DFT results

We ran DFT-r2SCAN on Pb2GeSSe2 (I4mm) (on the lattice of Pb2SnSSe2) and found that its calculated band gap is 1.0 eV.
When BePbGe$_{2}$P$_{4}$ (I$\bar{4}$) (on the lattice of BeCdGe2P4) is calculated with HISS, the calculated band gap is 0.0 eV.
When Li2GeF6 (P-31m) (on the lattice of Li2SnF6) is calculated with DD-RSH-CAM, the calculated band gap is 13.5 eV.
We ran DFT-HSE06 on Rb$_{2}$CrF$_{5}$ (P4/mmm) (+3% biaxial strain in the (001) plane) and found that its calculated band gap is 5.2 eV.
When TiZrCu$_{2}$ (P4mm) (on the lattice of HfZrCu2) is calculated with MS-B86bl, the calculated band gap is 0.0 eV.
When KRb2CuO2 (I4/mmm) is calculated with DFT-HSE06, the calculated band gap is 2.5 eV.
When AgTaWMo (Pm) is calculated with rev-vdW-DF2, the calculated band gap is 0.0 eV.
When Cd$_{2}$PbS$_{2}$Se (P1) (on the lattice of Cd2HgS2Se) is calculated with PBEsol0, the calculated band gap is 1.9 eV.
When Sn4Se5S3 (Cm) is calculated with rev-vdW-DF2, the calculated band gap is 0.2 eV.
We ran DFT-HSE06 on Au$_{5}$In (C2/m) and found that its calculated band gap is 0.0 eV.
When HfMoSi (P-62m) (on the lattice of TaMoSi) is calculated with HISS, the calculated band gap is 0.0 eV.
We ran DFT-HSE06 on orthorhombic lanthanum scandate (+1.2% uniaxial strain along [010]) and found that its calculated band gap is 5.8 eV. Experiment gives unstrained LaScO3 (Pnma) a band gap of 6.0 eV (onset of optical conductivity).
We ran r²SCAN+rVV10 on Mn$_{4}$TlAl (Cmmm) and found that its calculated band gap is 0.0 eV.
When MgRbCl$_{3}$ (Pm$\bar{3}$m) is calculated with MGGAC, the calculated band gap is 5.8 eV.
When GaAl2P3 (Imm2) (at 4 GPa) is calculated with DFT-HSE06, the calculated band gap is 2.2 eV.
We ran SCAN on Rh$_{3}$AsP (I2$_{1}$2$_{1}$2$_{1}$) and found that its calculated band gap is 0.0 eV.
When MgLaY (I4mm) is calculated with HSE12, the calculated band gap is 0.0 eV.
When ZrHfNbN$_{3}$ (P3m1) is calculated with DFT-HSE06, the calculated band gap is 0.0 eV.
When SrPbSe2 (R-3m) (on the lattice of BaPbSe2) is calculated with DFT-HSE06, the calculated band gap is 2.1 eV.
When LiZn$_{2}$GaS$_{4}$ (I$\bar{4}$2m) (at 15 GPa) is calculated with r²SCAN+D4, the calculated band gap is 3.5 eV.
We ran HISS on MgCd$_{2}$Hg$_{2}$Se$_{5}$ (I$\bar{4}$m2) (-1.2% uniaxial strain along [110]) and found that its calculated band gap is 1.3 eV.
When Sr$_{4}$Sb$_{2}$O (I4mm) (+2.4% biaxial strain in the (001) plane) is calculated with DFT-HSE06, the calculated band gap is 1.5 eV.
We ran TASK on CdI2-type hafnium disulphide and found that its calculated band gap is 1.9 eV. When HfS2 (P-3m1) is measured, the band gap is 2.02 eV (300 K, transmittance and thermoreflectance).
When LuMg$_{5}$Pd$_{3}$Zn$_{3}$ (Imm2) is calculated with HISS, the calculated band gap is 0.0 eV.
When InAlP$_{2}$ (P$\bar{4}$m2) (+3% biaxial strain in the (001) plane, other dimensions held) is calculated with ωB97X, the calculated band gap is 6.3 eV. In experiments on Al0.5In0.5P (alloy, F-43m), the smallest direct gap is 2.69 eV (film, 5 K).
We ran DFT-HSE06 on TaNb$_{5}$N$_{6}$ (P$\bar{6}$m2) and found that its calculated band gap is 0.0 eV.
We ran DD-RSH-CAM+SOC on Zn2Ge2P2SbAs (P1) (+2.4% biaxial strain in the (001) plane) and found that its calculated band gap is 0.9 eV.
When CsTlZrF$_{6}$ (P312) is calculated with vdW-DF3-opt2, the calculated band gap is 5.0 eV.
We ran DFT-HSE06 on YScRuAg (P4mm) and found that its calculated band gap is 0.0 eV.
We ran HISS+SOC on Hf$_{4}$S$_{5}$Te$_{3}$ (Pm) (remark: doubtful) and found that its calculated band gap is 0.4 eV.
We ran DFT-HSE06 on AgTlSe$_{2}$ (R$\bar{3}$m) (+1.2% biaxial strain in the (11-20) plane) and found that its calculated band gap is 0.0 eV. When unstrained AgTlSe2 (phase not stated) is measured, the band gap is 0.7 eV.
We ran rVV10 on hafnia (P$\bar{3}$m1) and found that its calculated band gap is 4.2 eV. In experiments on HfO2 (phase not stated), the band gap is 6.0 eV.